First-principles data

compound & symmetry & system & theory & theoretical energy band gap [eV] & observed \\
\hline
ZnCd$_{4}$STe$_{4}$ & R3m, no. 160 & - & HSE & 1.17 & - \\
ordered BiTe$_{1.5}$S$_{0.5}$ & P1, no. 1 & - & HISS+SOC & 0.16 & - \\
V$_{3}$Zr$_{3}$C$_{2}$N$_{4}$ & P3m1, no. 156 & - & HSE & 0.00 & - \\
W5Mo3 & P4/mmm & - & HSE & 0.00 & - \\
Na2MgZrSe4 & P2/m & -0.5% biaxial strain in the (010) plane & GGA-PBEsol & 0.62 & - \\
ordered Mo$_{0.75}$W$_{0.25}$O$_{3}$ & Cm, no. 8 & under biaxial strain of +1.2% in the (001) plane & r²SCAN & 1.80 & - \\
NaBiHf2O6 & Imm2 & - & sX-LDA & 3.98 & - \\
Ga$_{3}$SrBa$_{2}$ & P$\bar{1}$, no. 2 & - & HSE & 0.00 & - \\
NbScO$_{4}$ & I4$_{1}$/a, no. 88 & in the unit cell of YNbO$_{4}$ & HSE & 4.96 & unstrained NbScO4 (monoclinic wolframite-type, P2/c): band gap 4.8 eV (powder, UV-vis diffuse reflectance) \\
Ru$_{4}$Ca$_{2}$Sr$_{2}$SiGe$_{3}$ & I4mm, no. 107 & under biaxial strain of +2.4% in the (001) plane & MS-B86bl & 0.00 & - \\
BiNa$_{2}$Cs & Fm$\bar{3}$m, no. 225 & - & AM05 & 0.00 & - \\
KI$_{2}$ & C2/m, no. 12 & - & DFT-LDA & 1.49 & - \\
TaSi$_{3}$C$_{4}$ & R3m, no. 160 & - & r2SCAN+rVV10 & 0.00 & - \\
Hg$_{2}$Mg$_{2}$Se$_{3}$Te & P3m1, no. 156 & (0001)-plane biaxial strain: +2%, cell clamped out of plane & GW (G0W0 from HSE06) & 0.96 & - \\
VTiGe & P4/nmm, no. 129 & sheared by +1.2% between the [001] and [110] axes & DFT-LDA & 0.00 & - \\
ordered Al$_{0.5}$Ga$_{0.5}$Se$_{2}$ & P1, no. 1 & - & HSE06+D3(BJ) & 1.69 & - \\